- cubic ScAuGe (space group F-43m, no. 216), -0.8% [111] uniaxial strain: r²SCAN calculated direct band gap 0.940 eV
- CdGeN2 (space group I-42d): CAM-B3LYP calculated direct band gap 5.056 eV
- HfZrO4 (space group Cmmm), +1.5% biaxial strain in the (100) plane: PBE0 calculated direct band gap 5.972 eV
- rhombohedral AuAlS2 (space group R-3m, no. 166): HSE calculated direct band gap 3.055 eV
- rhombohedral Sn5S2Se2Te (space group R3m, no. 160), biaxially strained by +2.4% in the (10-10) plane: r2SCAN+rVV10 (remark: doubtful: the gap is so narrow that the bands may be crossed or inverted) calculated direct band gap 0.239 eV
- SnSi3 (space group Imm2), -1.6% uniaxial strain along [001]: HSE calculated direct band gap 0.784 eV, strain energy 2.617 meV/atom, uniaxial tensile stress (negative in compression) -2.238 GPa
- trigonal AlInWO6 (space group P312, no. 149), biaxially strained by -2% in the (10-10) plane: PBE0 calculated direct band gap 4.790 eV
- orthorhombic Cu2CdSnS2Te2 (space group Fmm2, no. 42), at 0.5 GPa: HSE calculated direct band gap 0.570 eV
- tetragonal CaFI (space group P4/nmm, no. 129): WC calculated direct band gap 4.217 eV
- GaSnSe3 (space group P-31m), +0.75% biaxial strain in the (0001) plane: r2SCAN+rVV10 (remark: doubtful: the gap is so narrow that the bands may be crossed or inverted) calculated direct band gap 0.666 eV
- cubic CsK2As (space group Fm-3m, no. 225): DD-RSH-CAM calculated direct band gap 1.621 eV
- ScGaY2N4 (space group Cmmm): revTPSS calculated direct band gap 0.600 eV
- monoclinic AlGa3TiO8 (space group Cm, no. 8): HSE calculated direct band gap 4.290 eV
- ScGa4N5 (space group I-4m2): MS2 calculated direct band gap 2.007 eV
- tetragonal BeCdGe2As4 (space group I-42m, no. 121): HSE calculated direct band gap 0.308 eV
- trigonal NaCaLaBr6 (space group P3, no. 143): DD-RSH-CAM calculated direct band gap 6.239 eV
- B5P2As2Sb (space group R3m): HSE calculated direct band gap 2.512 eV, mh* (harmonic average over directions) 0.306 m₀
- RbPCl3F (space group P1): WC calculated direct band gap 3.651 eV
- rhombohedral Ga4AlAs5 (space group R3m, no. 160), using the Ga4AlP5 cell parameters: optB88-vdW calculated direct band gap 1.354 eV [expt.: Al0.2Ga0.8As (alloy, F-43m): band gap = 1.7 eV (film, host layers of quantum well solar cell)]
- tetragonal In3Al2P5 (space group I-4m2, no. 119): r²SCAN calculated direct band gap 1.659 eV [expt.: In3Al2P5 (alloy, P63mc): band gap = 2.23 eV (nanostructure, 300 K, photoluminescence)]
- tetragonal AlP (space group P42/mnm, no. 136): PBEsol+D3(BJ) calculated direct band gap 1.780 eV [expt.: AlP (F-43m): smallest direct gap = 3.6 eV (298 K, at zone centre)]
- CsKSb2SSe3 (space group P1), -2.25% biaxial strain in the (001) plane, other dimensions held: TASK calculated direct band gap 2.624 eV
- rhombohedral Mg2Cd2HgTe5 (space group R3m, no. 160), at 4.5 GPa: DD-RSH-CAM+SOC calculated direct band gap 1.642 eV
- tetragonal BaZrN2 (space group P4/nmm, no. 129): GGA-PBEsol calculated direct band gap 0.939 eV [expt.: smallest direct gap = 1.99 eV (298 K, diffuse reflectance)]